Computed values

Compound	Space group	Method	Length of lattice vector a [Å]	Unit-cell edge length c [Å]	Density ρ [g/cm^3]	avg. NN distance rNN [Å]	Shortest Lu nearest-neighbour distance [Å]	Longest center-to-vertex distance in the Lu coordination polyhedron [Å]	measured
LuAuGe	P63mc	PBEsol	4.382	7.020	12.65	2.707	2.900	3.510	a = 4.378, c = 7.114 Å (diffraction)